First-principles data

When YZr2Ir3 (space group P4/mmm, tetragonal) is calculated with r²SCAN, the atomic volume is 19 Å³ per atom.
When KMgPuBr6 (space group P-31c, trigonal) is calculated with r2SCAN+rVV10, the atomic volume is 34 Å³ per atom.
We ran r²SCAN on LaCo2B2 (space group I4/mmm, tetragonal) and found that its atomic volume is 13 Å³ per atom.
When CsH5P2O6 (C2/c) is measured, the volume is 13.17 Å³/atom (150 K, diffraction). We ran r²SCAN on CsH5P2O6 (space group C2/c, monoclinic) and found that its atomic volume is 13 Å³ per atom.
We ran r²SCAN on Ni5Pt6Ge (space group Immm) and found that its atomic volume is 13 Å³ per atom.
When Fr2PuCl6 (space group P-3m1) is calculated with r2SCAN+rVV10, the atomic volume is 32 Å³ per atom.
We ran r²SCAN on LaAl3Ge (space group I4mm, tetragonal) and found that its atomic volume is 21 Å³ per atom.
When Rb2BaPuF8 (space group I-4m2) is calculated with r²SCAN, the atomic volume is 19 Å³ per atom.
Experiment gives Pt (Fm-3m) a volume of 15.09 Å³/atom (diffraction). We ran r²SCAN on platinum (space group I4/mmm, tetragonal) and found that its atomic volume is 15 Å³ per atom.
We ran r²SCAN on Sc4Ag3Al (space group R-3m) and found that its atomic volume is 20 Å³ per atom.
When NiPdSe2 (space group P-1, triclinic) is calculated with r²SCAN, the atomic volume is 21 Å³ per atom.
We ran r2SCAN+U on Sr2CoFeO6 (space group Cmmm, orthorhombic) and found that its atomic volume is 11 Å³ per atom.
We ran r²SCAN on Mg2Pt3Ge (space group P63/mmc, hexagonal) and found that its atomic volume is 17 Å³ per atom.
We ran r²SCAN on Nb3V8Ru (space group R3m, rhombohedral) and found that its atomic volume is 15 Å³ per atom.
When TeI4 (space group P-1) is calculated with r2SCAN+rVV10, the atomic volume is 42 Å³ per atom.
We ran r²SCAN on FeNi2Ir (space group P4/mmm, tetragonal) and found that its atomic volume is 12 Å³ per atom.
When Na2PaBr6 (space group P-31c, trigonal) is calculated with r2SCAN+rVV10, the atomic volume is 32 Å³ per atom.
When HgFeNpO6 (space group P42nm, tetragonal) is calculated with r2SCAN+U, the atomic volume is 13 Å³ per atom.
When ScCm(BO3)2 (space group R-3, rhombohedral) is calculated with r²SCAN, the atomic volume is 11 Å³ per atom.
We ran r²SCAN on La2Zn4AlSi3 (space group P-4m2, tetragonal) and found that its atomic volume is 19 Å³ per atom.
We ran r²SCAN on Fe3NiPt2 (space group C2/m) and found that its atomic volume is 13 Å³ per atom.
When RbBr2Cl4 (space group I-42d, tetragonal) is calculated with r2SCAN+rVV10, the atomic volume is 30 Å³ per atom.
When KCaCrCl6 (space group P-31c, trigonal) is calculated with r2SCAN+U+rVV10, the atomic volume is 28 Å³ per atom.
When Sc3Si (space group P42/n, tetragonal) is calculated with r²SCAN, the atomic volume is 22 Å³ per atom.